Computed values

With HSE06, we obtain for Hg2Ru2O7 [Fd-3m] a calculated band gap of 1.07 eV.
With diffusion Monte Carlo on cohesion (with LDA's fixed nodes, against r²SCAN), we obtain for cubic lithium aluminum nitride [Ia-3, No. 206] a cohesive energy correction ΔE_coh from diffusion quantum Monte Carlo of 0.03 eV/atom.
Calculations on monoclinic IrAsS3 [P21/c, No. 14] with r²SCAN+rVV10 yield a net spin moment of 0.00 μB per atom.
Calculations on cubic vanadium nitride [P-43m, No. 215] (treated as non-magnetic) with r²SCAN yield a bulk modulus B of 318 GPa. As measured, VN (Fm-3m) has a bulk modulus of 267.7 GPa (film, from elastic constants measured by line-focus acoustic microscopy).
Calculations on HfMn4P2 [P42/mnm] with r²SCAN yield a volume per atom of 12.9 Å^3/atom.
With AFQMC on cohesion (against r²SCAN), we obtain for hexagonal silver copper aluminum oxide AgCuAl2O4 [P-6m2, No. 187] a ΔE_coh (AFQMC − DFT) of -0.08 eV/atom.
With the RPA on a reaction (on r²SCAN's orbitals), we obtain for NaCl-type scandium arsenide (reaction: uptake_H2) a RPA energy released on H2 uptake of 0.00 eV per molecule.
With PBEsol, we obtain for tetragonal Hf17Pd6Cu2 intermetallic [I4/mmm, No. 139] a net spin moment of 0.00 μB per atom.